{"compound": "Rb4Fe5O10", "space_group": "I-4", "method": "r²SCAN+U", "cell volume per atom [Å3/atom]": 17.2}
{"compound": "cobalt manganese fluoride (Co3MnF12)", "space_group": "C2/c", "method": "r²SCAN+U", "ΔH_f [eV per atom]": -2.29}
{"compound": "magnesium iron indium sulfide (MgFeInS4)", "space_group": "P3m1", "method": "r²SCAN", "μ₀M (noncollinearity allowed) [T]": 0.00, "net magnetic moment per magnetic atom with unconstrained spin directions [Bohr magnetons]": 0.00}
{"compound": "lanthanum iron antimonide (La3FeSb6)", "space_group": "C2/m", "method": "r²SCAN", "mass per unit volume [g cm⁻³]": 6.78, "E_compound − E_competing phases [meV/atom]": 38, "cohesion energy [eV per atom]": 4.07, "electronic density of states at the Fermi level N(E_F) [per eV per atom]": 0.29}
{"compound": "lithium iron ruthenium iodide (LiFeRuI6)", "space_group": "P312", "method": "r²SCAN+U+rVV10", "net magnetization [μB per atom]": 0.00}
{"compound": "manganese oxide (Mn7O8)", "space_group": "Fm-3m", "method": "HSE06", "E_g^HSE06 [eV]": 2.14}
{"compound": "lanthanum copper selenide (LaCuSe2)", "space_group": "P21/c", "method": "r²SCAN", "ΔH_f [eV per atom]": -1.55}
{"compound": "ordered Bi2Se1.5S1.5", "space_group": "Pmn21", "method": "HSE06", "theoretical E_g^dir [eV]": 1.77}
{"compound": "Cs-Ni-Bi compound CsNi8Bi8", "space_group": "Cmmm", "method": "r²SCAN+rVV10", "mass per unit volume [g cm⁻³]": 9.09, "E_compound − E_competing phases [meV/atom]": 142, "cohesion energy [eV per atom]": 3.48, "electronic density of states at the Fermi level N(E_F) [per eV per atom]": 0.76}
{"compound": "CeB2C2", "space_group": "P4/mbm", "experiment": "ordered moment = 1.5 μB (for Ce, 4.7 K, neutron powder diffraction)", "method": "r²SCAN", "maximum local magnetic moment [Bohr magnetons]": 0.80, "absolute value of the spin polarization at E_F [%]": 0.0}
{"compound": "cesium indium fluoride (CsInF3)", "space_group": "Fm-3m", "method": "PBEsol, harmonic", "minimum PBEsol ω_opt at Γ (< 0 if imaginary) [cm⁻¹]": -42, "highest Γ-point phonon frequency without LO-TO splitting (PBEsol) [cm⁻¹]": 453, "lowest phonon frequency at cell-doubling q-points (PBEsol, negative if imaginary) [cm⁻¹]": -35, "largest imaginary phonon frequency from PBEsol (shown as negative, 0 if none) [cm⁻¹]": -42, "maximum phonon frequency (PBEsol) [cm⁻¹]": 454}
{"compound": "Eu2HCl4", "space_group": "R-3m", "method": "r²SCAN", "ΔH_f [eV per atom]": -2.34}